Computed values

We ran r2SCAN+U on triclinic Y24Cu7CrO48 [P-1] (remark: the magnetic order is undecided) and found that its magnetization M is 0.04 μB/atom.
We ran r2SCAN+U on tetragonal Li9V21O40 [I-4] and found that its density is 4.14 g/cc and its E_hull (compound itself excluded from the hull) is 22 meV/atom.
We ran r2SCAN on the (101) surface of TiIr [P4/mmm] and found that its r2SCAN E_ads(H2O, molecular) is -1.02 eV.
When Sc3Fe8Al [P3m1] is calculated with r2SCAN, the bulk modulus K is 117 GPa.
We ran the study of a defect in HSE06 (with r2SCAN's lattice and size correction) on interstitial Ni in Cd2Si2As3P [C2] and found that its donor ionisation energy EC − ED calculated with HSE06 is 1.20 eV and its distance of the deepest charge transition level from the closer band edge, calculated with HSE06 is 0.53 eV.
We ran r2SCAN on the (111) surface of cubic Cu3CrTe4 [P-43m] and found that its r2SCAN E_ads(H2O, molecular) is -0.81 eV.
We ran r2SCAN+rVV10 on zinc-blende ZnS [F-43m] and found that its computed VBM–CBM gap is 2.69 eV. Measurements on it find a band gap of 3.6 eV (sphalerite, at Γ).
When the (210) surface of cubic Ta3Rh [Pm-3n] is calculated with r2SCAN, the surface formation energy is 3.04 J m-2.
When orthorhombic Y20InSi11 [Amm2] is calculated with r2SCAN, the modulus of rigidity is 55 GPa and the elastic modulus (E) is 131 GPa.
We ran r2SCAN on rhombohedral PtAg6 [R-3m] and found that its mean atomic volume is 17.0 Å³ per atom.
We ran r2SCAN+rVV10 on monoclinic RaBe(AsO4)F [Cc] and found that its magnetization M is 0.00 μB/atom.
When triclinic Ag4Cu4Al8Te15S [P1] is calculated with HSEsol, the computed band gap in the presence of spin-orbit coupling is 1.86 eV, the density is 5.35 g/cc and the E_hull (compound itself excluded from the hull) is 18 meV/atom.
We ran r2SCAN on hexagonal U2Co3Al [P63/mmc] and found that its modulus of rigidity is 58 GPa and its elastic modulus (E) is 154 GPa.
We ran r2SCAN on orthorhombic Mn2Co3Ga [Cmmm] and found that its mean atomic volume is 11.5 Å³ per atom.
We ran r2SCAN on tetragonal MnGaGe [P4/nmm] and found that its bulk modulus K is 76 GPa.
When triclinic Co8(BO4)(PO4)3F4 [P1] is calculated with r2SCAN+U, the largest atomic magnetic moment is 2.90 μB, the net magnetization is 0.00 T and the energy of the lowest non-ferromagnetic order relative to the ferromagnetic state is -19 meV per magnetic atom.
We ran r2SCAN on the (310) surface of tetragonal Sc5CN4 [I4/m] and found that its workfunction is 4.18 eV.
We ran the study of a defect (r2SCAN, against HSE06's band edges) on a zinc atom occupying an yttrium lattice site in scheelite-type YVO4 [I41/a] and found that its defect formation energy E_f (EF at midgap, most favorable chemical potentials) is 1.55 eV.
When orthorhombic Ba3O2(SO4) [Cmc21] is calculated with r2SCAN, the mean atomic volume is 19.8 Å³ per atom.
We ran r2SCAN, against HSE06's band edges on a gallium atom occupying a tin lattice site in cubic SnS2 [Fd-3m] and found that its donor transition level below the conduction band minimum is 1.15 eV, its acceptor transition level relative to the valence band maximum is 0.93 eV and its ionization energy of the deepest defect level, measured from the nearer band edge is 0.93 eV.
We ran r2SCAN on trigonal Mn5Ge [P-3m1] and found that its modulus of rigidity is 23 GPa and its elastic modulus (E) is 63 GPa.
We ran the study of a defect (r2SCAN, against HSE06's band edges) on a copper atom occupying a tin lattice site in monoclinic Sn3GeO5 [P21] and found that its defect formation energy E_f (EF at midgap, most favorable chemical potentials) is 1.47 eV.
We ran RPBE on the (111) surface of cubic MgIn3 [Pm-3m] (remark: relaxed again to a volume 9% larger than its try's) and found that its Ead of H using RPBE is 0.48 eV, its OH adsorption energy (RPBE) is -0.43 eV and its RPBE adsorption energy of H relative to that of OH is 0.90 eV.
We ran the study of adsorption in HSE06 (starting from r2SCAN+rVV10's structures) on the (11-20) surface of rhombohedral MgHgTe2 [R3m] and found that its CO adsorption energy (HSE06) is -0.36 eV.
When rhombohedral YZn8Ti7F48 [R-3] is calculated with r2SCAN (remark: the magnetic order is undecided), the largest atomic magnetic moment is 0.06 μB, the net magnetization is 0.01 T and the absolute value of the spin polarization at EF is 98 %.
We ran r2SCAN+rVV10 on tetragonal ZnBeSi2N4 [I-4] and found that its modulus of rigidity is 151 GPa and its elastic modulus (E) is 371 GPa.
We ran the study of a defect (r2SCAN+rVV10, against HSE06's band edges) on a germanium atom occupying a sulfur lattice site in cubic HgCd3S4 [P-43m] and found that its defect formation energy E_f (EF at midgap, most favorable chemical potentials) is 3.14 eV.
When the (102) surface of CuHg2GaS4 [I-4] is calculated with DD-RSH-CAM, as a correction to r2SCAN+rVV10, the DD-RSH-CAM ionization potential is 6.24 eV and the EA (DD-RSH-CAM) is 4.92 eV.
When tetragonal CaNiRuGe2 [I-4m2] is calculated with r2SCAN, harmonic, the minimum optical phonon frequency at q = 0 (r2SCAN, imaginary given as negative) is 145 cm⁻¹, the r2SCAN frequency of the highest-lying Γ phonon before the LO-TO correction is 290 cm⁻¹, the ω_min at cell-doubling q-points (r2SCAN, negative if imaginary) is 74 cm⁻¹, the wavenumber of the largest imaginary mode at the r²SCAN level (written as negative, 0 if absent) is 0 cm⁻¹, the highest phonon frequency calculated with r2SCAN is 290 cm⁻¹ and the r²SCAN mean phonon frequency is 185 cm⁻¹.
We ran r2SCAN+rVV10 on the (100) surface of K2HgSnSe4 [I-42m] and found that its surface formation energy is 0.34 J m-2.
When orthorhombic CsYCdSe3 [Cmcm] is calculated with HSE06+D3, the magnetization M is 0.00 μB/atom.
When monoclinic NdTaO4 [P2/c] is calculated with HSE06, the mean atomic volume is 13.2 Å³ per atom. Measurements on NdTaO4 (C2/c) find a volume of 13.12 Å³/atom (diffraction).